Simulation summary

Formula & Space group & Case & Functional & Remark & Result & expt. \\
\hline
Mg3Cd3SeTe5 & P3m1 & Ga substituting for Mg (site 2 of 3), 1 in 9 & HSEsol & - & calculated electronic gap between occupied and empty levels 0.000 eV & - \\
WTeMo2O12 & Cm & - & WC & doubtful: it includes the strain energy of another functional's geometry & alloy formation enthalpy from the Cmm2 parent compounds WMoO$_{6}$ and TeMoO$_{6}$ 0.056 meV atom⁻¹ & - \\
PdPtSe2S2 & - & sheet & PBE & - & ionization potential 5.28 eV & - \\
rhombohedral BiSbS$_{3}$ & R3m & sheet, 3 ML & r2SCAN+D3(BJ) & doubtful & ionization potential 5.80 eV & - \\
(11-20) hexagonal IrRu surface & P-6m2 & t$_{film}$ = 8.1 Å & PBEsol & - & surface energy σ 3.76 J m⁻² & - \\
(0 1 0) CrB-type NiZr surface & - & t$_{film}$ = 14.8 Å & LDA & - & density of electronic states g(E) within roughly 0.2 eV on either side of the Fermi level 0.882 states/eV per atom & - \\
monoclinic Sn$_{2}$Ge$_{2}$SSe$_{3}$ & Pm & sheet, 2 ML & HSE06 & doubtful: the step to a band edge, which was taken from another method's bands, may not hold here & calculated direct band gap 0.840 eV & - \\
C49-TiSi$_{2}$ & - & - & PBEsol & - & unit cell dimension a 3.518 Å; b 13.35 Å; lattice parameter c 3.556 Å & TiSi2 (Cmcm): a = 3.55, b = 13.49, c = 3.55 Å (film, X-ray diffraction, on the paper's own axes) \\
orthorhombic Al$_{2}$GaAs$_{3}$ & Imm2 & neutral As vacancy (next to 3 Al and 1 Ga), 30-atom supercell, referenced to the pure elements & PBE & doubtful: it includes the strain energy of another functional's geometry & ΔE$_{f}$ 3.57 eV & - \\
vacancy-ordered double perovskite Rb2WCl6 & Fm-3m & - & MS2 & - & density of electronic states g(E) within roughly 0.4 eV on either side of the Fermi level 0.842 states/eV per atom & - \\
trigonal Si$_{3}$C & P3m1 & neutral C antisite on the Si site (site 3 of 9), simulation box of 36 atoms & r2SCAN & - & density of electronic states g(E) within roughly 0.4 eV on either side of the Fermi level 0.172 states/eV per atom & - \\
SnSi7 & Cm & - & PET-MAD-S 1.6 (machine-learned potential) & - & average volume per atom 21.8 Å³/atom & - \\
CuPt-ordered Ga2AsSb & R3m & (11-20) surface, 8.3 Å film & MACE-MPA-0 (machine-learned potential) & - & surface energy σ 0.44 J m⁻² & - \\
(11-20) wurtzite BN surface & - & t$_{film}$ = 7.7 Å & PBEsol & - & CBM depth below vacuum 2.78 eV & BN (cubic, F-43m): electron affinity -0.3 eV \\
Mo4S3Se2Te3 & P3m1 & Fe substituting for Mo (site 2 of 4), 1 in 12 & r2SCAN+rVV10 & doubtful: it includes the strain energy of another functional's geometry & ΔE$_{sub}$ 2.24 eV & - \\
rhombohedral NiO & R-3m & neutral interstitial F atom, simulation box of 28 atoms & PBEsol & - & maximum displacement of a host atom from its unrelaxed position 1.062 Å & - \\